Calculated properties

Crystal	Symmetry	Case	lab value	Functional	Remark	Calculated energy band gap [eV]
Ta10VCr	C2/m	-	-	r²SCAN+rVV10	-	0.00
RbLiGa2S4	I-4	-	-	PBE0	-	4.26
Ti2CuGe	P4/mmm	ε_biax = -1% in the (001) plane	-	optB88-vdW	-	0.00
GeHgS2	P-3m1	lattice parameters set to SnHgS2 values	-	TASK	-	0.00
Y2Ge2O7	C2/m	-	-	HSE06	-	5.94
Pb3S2Se	C2/c	ε_biax = -1.6% in the (001) plane	-	HSE06	-	0.57
MgMoO4	C2/c	-	MgMoO4 (C2/m): optical gap 4.97 eV (the energy at which the edge's Urbach tails converge, from 100 to 500 K, by optical absorption, on a single crystal)	HISS	-	5.28
MgInGaO4	R3m	-1% biaxial strain in the (0001) plane	-	WC	-	2.08
chalcopyrite BeSiN2	I-42d	-	-	DSH	-	5.71
CsSnGaF6	P1	uniaxial [001] strain of -2.4%	-	HSE06	doubtful: this method may have relaxed the cell to another structure than the given one	5.58
Sc2InSe	R-3m	-	-	HSE06	-	0.00
CsSnH	Ama2	applied [010]–[100] shear of +0.75%	-	HSE06	-	1.08
La2Ir3Ga	R-3m	-	-	LDA	-	0.00
RbNa2TaSe4	I-42m	-	-	revPBE0	-	3.65
KNaAl2Si2	P4mm	-	-	HSE12	-	0.00
TaIrSi	F-43m	-	-	DSH	-	1.31